DFT (PBEsol) run on Pt in Fm-3m, at 12 GPa finished: volume = 14.5 Å³ per atom [lab value: Pt (Fm-3m) at ambient pressure: volume = 15.08 Å³/atom (diffraction)]
SevenNet-0 (machine-learned potential) run on Sb2 Se2 Te1, isolated sheet, -1.5% equibiaxial in-plane strain (remark: without LO-TO splitting) finished: top optical phonon = 180 cm⁻¹
DFT (PBEsol) run on Fe2CoPtB2 in Cm finished: mean distance from the Pt site to its 15 nearest neighbours = 2.549 Å
DFT (PBEsol) run on Ge1 Sb1 Sc1 Se4 in #119 finished: lattice constant a = 5.552 Å, lattice constant c = 11.02 Å, density = 5.429 g/cm³, mean distance to the nearest neighbour = 2.711 Å
DFT (PBE) run on CuPt-ordered InGaSb2 in R3m (remark: doubtful: it includes the strain energy of another functional's geometry) finished: energy relative to the P-4m2 order = 5.380 meV/atom
DFT-LDA run on Ag1 Al1 Ta6 in #200, -0.75% (001) biaxial strain finished: volume = 16.6 Å³ per atom
PW91 run on Ba1 O6 Sr1 Ta2 in #38 finished: computed band gap = 0.00 eV
DFT (PBEsol) run on Co6 Ta1 Ti1 in #187 finished: energy of formation = -0.26 eV per atom
DFT (PBEsol) run on Ag2 H6 O10 S1 Se1 in #1, in the Na2H6SeSO10 lattice finished: mean electron mass = 0.58 electron masses
PET-OMat-S (machine-learned potential) run on PbSiGe2 in P-4m2 finished: lowest optical phonon at the zone centre (negative if imaginary) = 51.39 cm⁻¹
SCAN run on InGaN2 in P3m1 finished: mean electron mass = 0.08 electron masses
DFT (PBE) run on Cd2 Te3 Zn1 in #156, -3.6% (0001) biaxial strain finished: volume = 32.4 Å³ per atom
DFT (PBEsol) run on GaAlO3 in R3, +2% biaxial strain in the (0001) plane finished: mean electron mass = 0.31 electron masses
DFT (PBEsol) run on Al4 As1 Ga4 P7 in #156, -1% [0001] uniaxial strain (remark: doubtful) finished: mean electron mass = 0.33 electron masses
HSE06 hybrid DFT run on Cl1 Cs2 Hf1 P1 in #187 (remark: doubtful: the gap is so narrow that the bands may be crossed or inverted) finished: computed smallest direct gap = 0.116 eV
r2SCAN meta-GGA run on L10 NiFe in #123, -4.5% (001) biaxial strain finished: net moment = 1.68 μB per atom [lab value: unstrained Fe0.5Ni0.5 (alloy, Fm-3m): saturation moment per atom = 1.69 μB (experimental value quoted from Swartzendruber et al.)]
DFT (PBEsol) run on BaSrHfZrO6 in P42/mmc finished: energy of formation = -3.43 eV per atom
r2SCAN meta-GGA run on Al1 N2 Y1 in #123 finished: shear modulus (Hill average) = 143.1 GPa, Young's modulus (Hill average) = 342.7 GPa, elastic constant C11 = 384.6 GPa, elastic constant C12 = 67.89 GPa, elastic constant C13 = 107.7 GPa
PET-OMAD-S (machine-learned potential) run on PbSi3Ge4 in P3m1 finished: bulk modulus = 64 GPa
PBE+D3(BJ) run on ZnHgI4 in P-4m2, -2.4% uniaxial strain along [100], other dimensions held finished: energy relative to the unstrained cell = 2.674 meV/atom, uniaxial stress, positive in tension = -0.972 GPa
PET-OMat-S (machine-learned potential) run on Ga5AlN6 in Pm finished: volume = 11.6 Å³ per atom
SevenNet-l3i5 (machine-learned potential) run on RuCoCu2 in Fm-3m finished: energy of formation = 0.35 eV per atom
DFT (PBE) run on Ca1 N2 Zn2 in #164, in the SrZn2N2 lattice (remark: doubtful: the gap is so narrow that the bands may be inverted) finished: mean electron mass = 0.05 electron masses
DFT-LDA run on B1 Ga1 Sb2 in #160 finished: energy of formation = 0.28 eV per atom